Simulation summary

## beta-Ge3N4 (P63/m), (0001) surface, 6.2 Å film
DFT-LDA results
computed minimum vertical band gap: 1.354 eV

## ordered Hf0.5Zr0.5O2(010) surface (Pc), film thickness 15.2 Å
HSE06@PBE results
computed minimum vertical band gap: 5.234 eV

## BiPO4(001) surface (Cmcm), film thickness 3.6 Å
HSE06@PBE results
computed minimum vertical band gap: 4.792 eV

## MgZn2S2Se(11-20) surface (P3m1), film thickness 7.8 Å
PBE0@PBE results
computed minimum vertical band gap: 4.311 eV

## marcasite-type RuSb2(010) surface, film thickness 13.3 Å
HSEsol results
remark: doubtful: the step to a band edge, which was taken from another method's bands, may not hold here
computed minimum vertical band gap: 0.755 eV
expt.: bulk RuSb2 (orthorhombic marcasite-type, Pnnm): smallest direct gap = 0.79 eV (single crystal, along c, infrared reflectivity)

## ordered Hg0.4Mg0.6S0.8Se0.2(11-20) surface (R3m), film thickness 6.2 Å
RPBE results
computed minimum vertical band gap: 1.921 eV

## GeSi2N4(010) surface (P21/m), film thickness 4.5 Å
GGA-PBE results
computed minimum vertical band gap: 0.689 eV

## ordered Li2Si0.5Ge0.5O3(010) surface (Cm), film thickness 4.7 Å
HSE06@PBE results
computed minimum vertical band gap: 5.785 eV

## Ge2N2O (Cmc21)
PBE0@PBE results
computed minimum vertical band gap: 5.168 eV

## PbCl2-type YbH2(110) surface, film thickness 4.4 Å
HSE results
remark: 4f levels left out
computed minimum vertical band gap: 3.830 eV

## InSb, (110) thin film, thickness of about 9 Å, with substitution of the outermost Sb by As
GGA-PBE results
computed minimum vertical band gap: 0.564 eV

## ordered Hg0.5Zn0.5Se0.5Te0.25S0.25(11-20) surface (R3m), film thickness 10.7 Å
HSE results
computed minimum vertical band gap: 1.589 eV

## chalcopyrite MgSnP2
GGA-PBE results
computed minimum vertical band gap: 1.191 eV

## ordered Sn0.5Ge0.5O2(010) surface (P21/c), film thickness 5.0 Å
PBE0@PBE results
computed minimum vertical band gap: 3.434 eV

## Te2GeO6(010) surface (P21/c), film thickness 6.9 Å
HSE06@PBE results
computed minimum vertical band gap: 3.769 eV

## HfSiSe(100) surface (P4/nmm), film thickness 3.6 Å
GGA-PBE results
remark: doubtful: the gap is so narrow that the bands may be crossed or inverted
computed minimum vertical band gap: 0.108 eV

## HgTiN2 (P3m1), (11-20) surface, 3.4 Å film
HSE results
computed minimum vertical band gap: 2.807 eV

## wurtzite GaP(10-10) surface (P63mc), film thickness 6.6 Å
HSE06@PBE results
computed minimum vertical band gap: 2.373 eV
expt.: GaP (P63mc): band gap = 2.19 eV (nanostructure, film, 10 K, photoluminescence excitation)

## Na3Bi, (10-10) thin film, thickness of about 9 Å, with substitution of the outermost Na by Li
HSE results
computed minimum vertical band gap: 0.325 eV

## Al2O3 (R-3), (11-20) surface, 7.2 Å film
HSE06@PBE results
computed minimum vertical band gap: 5.338 eV
expt.: bulk Al2O3 (sapphire, R-3c): band gap = 9.0 eV

## Li2Te, (111) thin film, thickness: approx. 11 Å
HSE03 results
computed minimum vertical band gap: 3.602 eV

## zinc-blende AlP (F-43m), (110) surface, 13.5 Å film
SCAN results
computed minimum vertical band gap: 1.707 eV
expt.: bulk AlP (F-43m): smallest direct gap = 3.62 eV

## ferroelectric NaNO2(010) surface, film thickness 13.7 Å
r²SCAN results
computed minimum vertical band gap: 2.345 eV
expt.: bulk NaNO2 (Imm2): optical gap = 3.14 eV (293 K)

## rock-salt AlN(001) surface, film thickness 10.1 Å
HSE results
computed minimum vertical band gap: 4.321 eV
expt.: AlN (F-43m): smallest direct gap = 5.93 eV (film, spectroscopic ellipsometry)